{"compound": "Sc₃CoC₄", "space_group": "#71", "system": "uniaxial strain ε = -2% along [100]", "method": "PBEsol", "volume [Å³ per atom]": 11, "experiment": "unstrained Sc3CoC4 (Immm): volume 11.11 Å³/atom (293 K, diffraction)"}
{"compound": "SnO", "space_group": "#36", "system": "pressure: 4 GPa", "method": "LDA", "remark": "doubtful", "hole mass (harmonic mean over directions) [m_e]": 0.822}
{"compound": "Sc₂Se₂Te", "system": "sheet", "method": "HSE06", "computed smallest direct gap [eV]": 1.843}
{"compound": "3R-CuInO₂", "system": "(10-10)-plane biaxial strain: -1.6%", "method": "PBE", "volume [Å³ per atom]": 14, "experiment": "unstrained CuInO2 (R-3m): volume 13.60 Å³/atom (diffraction)"}
{"compound": "InGaO₃", "space_group": "#8", "system": "(001)-plane biaxial strain: +2.4%", "method": "PBEsol", "longest distance from In to its first shell of neighbours [Å]": 2.223, "strain normal to the (001) plane [%]": -1.151}
{"compound": "2H-SiC", "space_group": "#186", "system": "wurtzite starting geometry", "method": "vdW-DF-C09", "remark": "doubtful: it includes the strain energy of another functional's geometry", "energy relative to the R3m structure [meV/atom]": 4.90}
{"compound": "Ba₂ZnSb₂", "space_group": "#72", "method": "WC", "computed smallest direct gap [eV]": 0.434}
{"compound": "GeSb₂Se₂Te₂", "system": "sheet, biaxial in-plane strain ε = -1.5%", "method": "HSE06@PBE", "remark": "doubtful", "electron affinity [eV]": 4.9}
{"compound": "ZnSnPAs", "space_group": "#25", "system": "uniaxial strain ε = -0.5% along [010]", "method": "rev-vdW-DF2", "remark": "without LO-TO splitting", "highest zone-center phonon frequency [cm⁻¹]": 299}
{"compound": "SnSi₅Ge₆", "space_group": "#25", "system": "uniaxial strain ε = +0.75% along [010]", "method": "PBEsol", "lattice constant a [Å]": 3.988, "lattice constant b [Å]": 12.09, "lattice constant c [Å]": 5.615, "density [g/cm³]": 4.263, "mean distance to the nearest neighbour [Å]": 2.425, "shortest distance from Ge to its first shell of neighbours [Å]": 2.398}
{"compound": "L10 NiFe", "space_group": "#123", "system": "ε = +1% along [100], all other strain components zero", "method": "PBE", "mean distance to the nearest neighbour [Å]": 2.514, "shortest distance from Ni to its first shell of neighbours [Å]": 2.514, "longest distance from Ni to its first shell of neighbours [Å]": 2.540}
{"compound": "WMoO₆", "space_group": "#99", "system": "pressure: 6 GPa", "method": "PBEsol", "lowest optical phonon at the zone centre (negative if imaginary) [cm⁻¹]": -306.9}
{"compound": "MoRuNi₂", "space_group": "#47", "method": "LDA", "remark": "doubtful: it includes the strain energy of another functional's geometry", "formation energy [eV per atom]": 0.0}
{"compound": "KBa2Nb3O9", "space_group": "P-3m1", "method": "PBEsol", "lattice constant a [Å]": 5.718, "lattice constant c [Å]": 7.008, "density [g/cm³]": 6.163, "mean distance to the nearest neighbour [Å]": 2.183}
{"compound": "Ga₃In₂N₅", "space_group": "#166", "method": "PBE", "formation energy [eV per atom]": 0.2}
{"compound": "Mg₂SnSiO₆", "space_group": "#146", "system": "(0001)-plane biaxial strain: +1.5%", "method": "PBE", "strain normal to the (0001) plane [%]": -0.775}
{"compound": "InGa₂As₃", "space_group": "#146", "method": "PBE", "computed band gap [eV]": 0.0}
{"compound": "SnSSe", "space_group": "P21/m", "system": "-1.6% biaxial strain in the (100) plane", "method": "PBE+D3(BJ)", "lattice constant a [Å]": 5.999, "lattice constant b [Å]": 3.697, "lattice constant c [Å]": 6.389, "density [g/cm³]": 5.385, "mean distance to the nearest neighbour [Å]": 2.617, "shortest distance from Sn to its first shell of neighbours [Å]": 2.580}
{"compound": "Mo₄InSe₈", "space_group": "#216", "method": "PBEsol", "largest spin moment on one atom [μB]": 0.171}
{"compound": "Cs₂SnCdI₆", "space_group": "#83", "system": "+1.5% (100) biaxial strain, out-of-plane dimension fixed", "method": "PBE", "hole mass (harmonic mean over directions) [m_e]": 0.341, "energy relative to the unstrained cell [meV/atom]": 2.266, "mean in-plane stress, positive in tension [GPa]": 0.536}
{"compound": "Ge₅Sn", "space_group": "#10", "method": "SevenNet-l3i5 (machine-learned potential)", "formation energy [eV per atom]": 0.0}
{"compound": "ZnSiO₃", "space_group": "#155", "system": "+2% (0001) biaxial strain, out-of-plane dimension fixed", "method": "PBE", "energy relative to the unstrained cell [meV/atom]": 11.16, "mean in-plane stress, positive in tension [GPa]": 9.758}
{"compound": "GeZr₃O₈", "space_group": "#139", "method": "r2SCAN", "lowest optical phonon at the zone centre (negative if imaginary) [cm⁻¹]": -539.9}
{"compound": "BiI3-type VBr₃", "method": "PBE", "largest spin moment on one atom [μB]": 1.855}
{"compound": "Pd", "space_group": "Fm-3m", "method": "LDA", "volume [Å³ per atom]": 14, "experiment": "volume 14.75 Å³/atom (diffraction)"}
{"compound": "MgZn4S5", "space_group": "R3m", "system": "-3.6% uniaxial strain along [11-20], other dimensions held", "method": "PBEsol", "computed band gap [eV]": 2.2}
{"compound": "GeSiO₄", "space_group": "#216", "system": "in the SnSiO₄ lattice", "method": "LDA", "mean electron effective mass [electron masses]": 0.36}
{"compound": "HfTaNbSi₆", "space_group": "#3", "method": "PBEsol", "density [g/cm³]": 7.723, "mean distance to the nearest neighbour [Å]": 2.590, "lattice constant a [Å]": 4.806, "lattice constant b [Å]": 6.649, "lattice constant c [Å]": 4.809, "β of the conventional cell [°]": 119.7}
{"compound": "WC", "space_group": "Cmcm", "method": "PBEsol", "formation energy [eV per atom]": 0.3, "experiment": "WC (hexagonal, P-6m2): formation enthalpy -38.1 kJ/mol (298 K, error above 10%)"}
{"compound": "SnGe", "space_group": "#51", "system": "pressure: 6 GPa", "method": "PBEsol", "remark": "doubtful", "density of states within about 0.2 eV of the Fermi level [states/eV per atom]": 0.066}
{"compound": "Mo₄S₅Te₃", "space_group": "#6", "system": "uniaxial strain ε = +1% along [010]", "method": "HSE06@PBE", "computed band gap [eV]": 0.7}
{"compound": "K2CaTiO4", "space_group": "Pmm2", "method": "PBEsol", "remark": "doubtful: the gap is so narrow that the bands may be inverted", "mean electron effective mass [electron masses]": 1.10}